DFT results

formula & space group & method & volume [Å³/atom] & experiment \\
\hline
CaIn2Pd5 & I4/mmm, tetragonal & r²SCAN & 17.4 & - \\
CoHf9Mo4 & P63/mmc, hexagonal & r²SCAN & 19.5 & - \\
C14H30O22S2Zn & P-1, triclinic & r2SCAN+rVV10 & 9.0 & - \\
B4MnTi3 & Pmmm, orthorhombic & r²SCAN & 9.7 & - \\
CrO6PaY & P312, trigonal & r²SCAN & 12.9 & - \\
Ga2Rh8V & C2/m, monoclinic & r²SCAN & 13.7 & - \\
CrF6KNa2 & P21/c, monoclinic & r2SCAN+U & 14.0 & - \\
Ba2Bi2Zn & Cmc21, orthorhombic & r2SCAN+rVV10 & 37.7 & Ba2Bi2Zn (Ibam): volume = 36.96 Å³/atom (200 K, diffraction) \\
Cu6HfSi2 & P4/mmm, tetragonal & r²SCAN & 12.9 & - \\
Hf5N6Ti & C2/m, monoclinic & r²SCAN & 11.3 & - \\
CaPPd2Si & I4mm, tetragonal & r²SCAN & 16.9 & - \\
Ag2Cr2Se6U & C2/m, monoclinic & r²SCAN & 22.7 & - \\